* C6H8BrN (Pnma): r2SCAN+rVV10 volume 10 Å³/atom [experiment: volume 10.96 Å³/atom (173 K, diffraction)]